Calculated properties

Crystal  Symmetry  Theory  V/N [A^3/atom]  expt.
K2CsSbI6  R3, #146  r²SCAN+rVV10  48.9  -
Hg2K  Imma, #74  DFT-r2SCAN  31.8  volume = 30.55 Å³/atom (diffraction)
Mo2CrKO8  P-3m1, #164  r²SCAN+U  16.2  -
InNi4Mg3  P4/mmm, #123  DFT-r2SCAN  14.1  -